Calculated properties

Calculations on Ag3 Na3 Sb2 [R3̄m] (+1% uniaxial strain along [0001]) with HSE06 (remark: without LO-TO splitting) yield a highest zone-center phonon of 214 cm-1. Calculations on K3Ag3AsP [R3m] with r2SCAN+D4 yield a hole mass (harmonic mean over directions) of 0.561 m_e, a highest zone-centre vibration of the computed cell of 312.7 cm⁻¹ and an energy of mixing from K3Ag3P2 and K3Ag3As2 in the R-3m structure of 0.920 meV/atom. With PBEsol, we obtain for MgTiAgIn [P4mm] (remark: without LO-TO splitting) a highest zone-center phonon of 221 cm-1. With r2SCAN+D3(BJ)-ATM, we obtain for ordered ZnSn₀.₇₅Ge₀.₂₅N₂ [P1] a calculated band gap of 0.9 eV. Measurements on Ge1 Ir1 Ti1 (Pnma) find an electron–phonon coupling constant of 0.48 (polycrystal, by McMillan's formula, McMillan formula from Tc and Debye temperature). With PBEsol, we obtain for Ge1 Ir1 Ti1 [F4̄3m] (remark: doubtful) an electron-phonon coupling constant λ of 1.267 and an electrons' mean free path at 300 K of 0.957 nm. Calculations on Ag3 In1 Sr2 [Cm] with PBEsol yield an elastic Debye temperature of 176.6 K. In the lab, I1 Li1 (Fm-3m) shows a volume of 27.00 Å³/atom (diffraction). Calculations on I1 Li1 [P3̄m1] with vdW-DF2 yield a volume of 35 Å³/atom. Calculations on N4 Ru1 V1 Zr2 [P3m1] with HISS yield a density of states within about 0.2 eV of the Fermi level of 0.464 states/eV per atom. Calculations on ordered Sr₀.₅Ca₀.₅FBr [P1̄] with r²SCAN yield a density of 3.474 g/cm³, a mean distance to the nearest neighbour of 2.496 Å, a lattice constant a of 7.089 Å, a lattice constant b of 7.272 Å, a lattice constant c of 7.298 Å and a mean distance from the F site to its 3 nearest neighbours of 2.316 Å. With HSE06, we obtain for Nb4 Rh4 Sb1 Sn3 [P4̄3m] (-0.5% biaxial strain in the (111) plane) a volume of 19 Å³/atom. With r²SCAN, we obtain for F6 K1 Na1 Si1 [P312] a formation energy of -3.4 eV/atom. Calculations on Ba1 Sn1 Te2 [R3̄m] with rSCAN yield a calculated band gap of 1.5 eV. Calculations on Ag2 Al3 Sr1 [P6/mmm] with LAK yield a formation energy of -0.2 eV/atom. In experiments on S2 Zr1 (1T trigonal (phase I), P-3m1), the highest zone-centre phonon is 332.7 cm⁻¹ (powder, Raman scattering). With PET-MAD-S 1.6 (machine-learned potential), we obtain for S2 Zr1 [Pbca] (remark: without LO-TO splitting) a highest zone-center phonon of 396 cm-1. With evGW0@r2SCAN, we obtain for tetragonal PbTiO₃ [P4mm] a calculated band gap of 4.0 eV. With r²SCAN, we obtain for chalcopyrite AgAlSe₂ (-1% uniaxial strain along [100]) an energy relative to the unstrained cell of 0.274 meV/atom and a uniaxial stress, positive in tension of -0.352 GPa. Calculations on C2 Si1 Zr1 [P3m1] (at 2.5 GPa) with r²SCAN (remark: without LO-TO splitting) yield a highest zone-center phonon of 797 cm-1. With PET-OMat-S (machine-learned potential), we obtain for Pd2Cu2Zn [I4/mmm] a lowest optical phonon at the zone centre (negative if imaginary) of 105.3 cm⁻¹. Calculations on Pt2 W1 [I4/mmm] with PET-MAD-S 1.6 (machine-learned potential) yield a volume of 15 Å³/atom. Calculations on Ge2 Pd6 Si1 [P6̄] with LDA yield a volume of 14 Å³/atom. With WC, we obtain for B2 Co3 Sc1 [P6/mmm] (+3% uniaxial strain along [11-20], other dimensions held) a density of states within about 0.2 eV of the Fermi level of 0.535 states/eV per atom. Calculations on ordered Sn₀.₄Si₀.₅Ge₀.₁ [Imm2] with r²SCAN yield a mean distance from Ge to its 4 nearest neighbours of 2.542 Å. With r²SCAN, we obtain for ordered Sr₃Al₂As₀.₅P₃.₅ [P1] a static dielectric constant of 15. With r2SCAN+D4, we obtain for Bi2 O2 Sr2 Te3 [C2/m] (remark: doubtful) an electron effective mass of 0.34 m_e. Calculations on Sb2OSeS [P1] with LDA yield a lowest optical phonon at the zone centre (negative if imaginary) of 29.15 cm⁻¹. With r²SCAN, we obtain for ordered Mg₀.₄Cd₀.₆Se₀.₄S₀.₆ [Cm] a volume of 26 Å³/atom. Calculations on Al1 Nb2 Ti1 [P4₂/mmc] with BEEF-vdW yield a formation energy of -0.2 eV/atom. With HSE06+D3(BJ), we obtain for dehydroxylated pyrophyllite (Al2Si4O11) [P-1] (+2.25% biaxial strain in the (001) plane) a lowest optical phonon at the zone centre (negative if imaginary) of 94.60 cm⁻¹. Calculations on HfVF6 [Fm-3m] with HSE06 yield a calculated band gap of 3.8 eV. Calculations on Ir1 N2 Pd1 Sr2 [Pmmm] with r2SCAN+rVV10 yield a density of states within about 0.2 eV of the Fermi level of 0.344 states/eV per atom. Calculations on Ge1 P1 Sc4 Se2 [P2/m] with MACE-MPA-0 (machine-learned potential) (remark: without LO-TO splitting) yield a highest zone-center phonon of 287 cm-1. Calculations on In1 Li1 Te2 [P3̄m1] (at 4 GPa) with revTPSS yield a volume of 24 Å³/atom.